BaPbTi2O6 in I4mm, +1% (110) biaxial strain
functional: PBE
a: 5.507 angstrom
c-axis lattice parameter: 9.380 angstrom
crystallographic density Dx: 6.261 g cm⁻³
average nearest-neighbor distance: 2.022 angstrom
minimum first-shell distance around Pb: 2.454 angstrom
longest Pb bond length in the first coordination shell: 2.484 angstrom

Ru2CoNiSi8 in Cm, under uniaxial strain of -3% in the [001] direction
functional: r²SCAN
longest Ni bond length in the first coordination shell: 2.388 angstrom
avg. transverse strain εT: 1.136 %

silver aluminium telluride (AgAlTe2) in Pm, under uniaxial strain of -1.5% in the [100] direction
functional: PET-OMat-S (machine-learned potential)
average volume per atom: 28.4 Å³/atom
measured: unstrained AgAlTe2 (I-42d): volume 29.31 Å³/atom (diffraction)

rock-salt magnesium sulphide in Fm-3m, -1.5% (001) biaxial strain
functional: HSE06@PBE
computed minimum direct energy gap: 4.848 eV

ordered GaTe0.25Se0.25S0.5, two-dimensional (2D) nanosheet
functional: GLLB-SC
CBM effective mass: 0.24 m₀

CsAlSeTe in Fmmm
functional: optB88-vdW
average volume per atom: 34.5 Å³/atom

CrMn2SbO6 in P21/c
functional: PBE+U
average volume per atom: 11.1 Å³/atom
measured: volume 10.63 Å³/atom (300 K, diffraction)

Ti3Cr3S in Cm, +2.4% biaxial strain in the (010) plane, other dimensions held
functional: LDA
computed bandgap energy: 0.00 eV

ordered Mg0.4Cd0.4Hg0.2Se in P3m1, +3% (11-20) biaxial strain
functional: PBE
ε⊥ (normal to the (11-20) plane): -2.776 %

ordered Mg0.25Zn0.5Hg0.25Se in Pmm2, -0.5% (001) biaxial strain
functional: WC
computed minimum direct energy gap: 0.561 eV

Ti2NbN3 in I4/mmm, +2.4% equibiaxial strain in (001), other strain components zero
functional: PBEsol
D(E) averaged from about 0.2 eV below to about 0.2 eV above EF: 0.453 states/eV per atom
E_strain: 25.40 meV atom⁻¹
mean in-plane stress σ∥ (positive = tensile): 16.41 GPa

titania (TiO2) in P42/nmc
functional: HSEsol
computed bandgap energy: 3.86 eV
measured: TiO2 (anatase, I41/amd): band gap 3.2 eV

hcp nickel
functional: PBE
remark: doubtful
⟨vF⟩: 2.195 10⁵ m/s

SrPd2As2 in I4/mmm, under 2 GPa pressure
functional: PBE
average volume per atom: 20.0 Å³/atom

Pb3ZrTi2O9 in Pmm2, +1% (001) biaxial strain
functional: PBEsol
computed bandgap energy: 2.03 eV

AuCuIn2Sn4 in P-3m1, -1.6% biaxial strain in the (10-10) plane
functional: PET-OMat-S (machine-learned potential)
average volume per atom: 26.1 Å³/atom

rock-salt lead(II) sulfide
functional: r²SCAN
computed minimum direct energy gap: 0.674 eV
measured: smallest direct gap 0.41 eV (rocksalt, 300 K)

MnPtTe2 in P-3m1
functional: PBE
formation energy: -0.15 eV/atom

CrTiCN in R3m, -3% (0001) biaxial strain
functional: SevenNet-l3i5 (machine-learned potential)
E_strain: 27.37 meV atom⁻¹
mean in-plane stress σ∥ (positive = tensile): -15.41 GPa

GeSi5C6 in P31m
functional: PBEsol
computed minimum direct energy gap: 2.210 eV

SrPbTi2O6 in P4/mmm, under 3 GPa pressure
functional: PET-OMAD-S (machine-learned potential)
average volume per atom: 11.7 Å³/atom

ordered Mg0.5Cd0.25Zn0.25O in P4/mmm
functional: HSEsol
computed bandgap energy: 1.75 eV

ordered MoSe1.25S0.75 in Cm, under uniaxial strain of -1% in the [010] direction
functional: r2SCAN+D3(BJ)
a: 11.29 angstrom
lattice parameter b: 6.441 angstrom
c-axis lattice parameter: 7.479 angstrom
crystallographic density Dx: 6.226 g cm⁻³
average nearest-neighbor distance: 2.448 angstrom
minimum first-shell distance around Mo: 2.394 angstrom

ordered AgCl0.5I0.5 in P3m1
functional: PBEsol
average volume per atom: 29.4 Å³/atom